Computed values

1. FeB2 (Pnma): DFT (PBEsol) volume per atom 7.1 Å^3/atom; vs experiment: FeB2 (P6/mmm): volume = 8.12 Å³/atom (diffraction)
2. Zn2SeS (P-4m2): Stillinger-Weber (force field) volume per atom 21.5 Å^3/atom
3. GeSi2 (I-4m2): PET-OMAD-S (machine-learned potential) volume per atom 20.8 Å^3/atom
4. TaNbP2 (Pc): r2SCAN meta-GGA volume per atom 15.9 Å^3/atom
5. TiNb3Li4 (Im-3m): DFT (PBEsol) volume per atom 14.8 Å^3/atom
6. In2GaAlAs4 (Cm): PET-OMAD-S (machine-learned potential) volume per atom 25.4 Å^3/atom
7. Cd4Hg2SSe5 (P1): r2SCAN meta-GGA volume per atom 28.5 Å^3/atom
8. ScRu (R-3m): PET-MAD-S 1.6 (machine-learned potential) volume per atom 16.3 Å^3/atom; vs experiment: ScRu (Pm-3m): volume = 16.43 Å³/atom (diffraction)
9. YInH6O6 (P-6): DFT (PBEsol) volume per atom 8.4 Å^3/atom
10. Na2AgIn3S6 (C2/m): PET-OMat-S (machine-learned potential) volume per atom 21.2 Å^3/atom
11. Ni2GeSi (Pmc2_1): r2SCAN meta-GGA volume per atom 12.6 Å^3/atom
12. tetragonal scheelite BiVO4 (I4_1/a): r2SCAN meta-GGA volume per atom 12.7 Å^3/atom; vs experiment: BiVO4 (Pbcn): volume = 13.44 Å³/atom (diffraction)
13. TiC (Immm): PET-OMAD-S (machine-learned potential) volume per atom 9.9 Å^3/atom; vs experiment: TiC (Fm-3m): volume = 10.13 Å³/atom (diffraction)
14. WMo2Si6 (C222): PET-OMAD-S (machine-learned potential) volume per atom 13.2 Å^3/atom
15. Ti3W (Fm-3m): EAM (force field) volume per atom 17.2 Å^3/atom
16. β-SiC: SCAN volume per atom 10.3 Å^3/atom; vs experiment: volume = 10.35 Å³/atom (diffraction)
17. In2AlAs3 (Cm): PET-MAD-S 1.6+D3(BJ) (machine-learned potential) volume per atom 26.0 Å^3/atom
18. PdNb2S6 (C2/m): rev-vdW-DF2 volume per atom 19.3 Å^3/atom
19. zincblende GaAs (F-43m): DFT (PBEsol) volume per atom 23.0 Å^3/atom; vs experiment: volume = 22.59 Å³/atom (diffraction)
20. Mg3SeTe2 (C2/m): r2SCAN meta-GGA volume per atom 24.3 Å^3/atom
21. In2GaAl3Sb6 (Cm): DFT (PBEsol) volume per atom 30.9 Å^3/atom
22. AuAgIn (R3m): DFT-LDA volume per atom 18.1 Å^3/atom
23. Sn3ZnO4 (Pm-3m): RPBE volume per atom 16.0 Å^3/atom
24. Pt4GeSi3 (Pm): PET-MAD-S 1.6 (machine-learned potential) volume per atom 15.5 Å^3/atom
25. W2MoGe2Si4 (Imm2): DFT (PBE) volume per atom 14.2 Å^3/atom
26. PbSrSn2O6 (P4/mmm): DFT (PBEsol) volume per atom 13.5 Å^3/atom
27. MoPb2 (P6_222): EAM (force field) volume per atom 25.5 Å^3/atom
28. CsAuO (Cmcm): DFT (PBEsol) volume per atom 29.7 Å^3/atom; vs experiment: CsAuO (I4/mmm): volume = 26.54 Å³/atom (diffraction)
29. chalcopyrite CdGeAs2 (I-42d): DFT (PBEsol) volume per atom 25.0 Å^3/atom
30. monoclinic CoGe (C2/m): SevenNet-l3i5 (machine-learned potential) volume per atom 13.4 Å^3/atom
31. Ni2Pt6GeSi3 (Pm): PET-OMat-S (machine-learned potential) volume per atom 14.6 Å^3/atom
32. AlInSc3N5 (Imm2): PET-OMat-S+D3(BJ) (machine-learned potential) volume per atom 11.0 Å^3/atom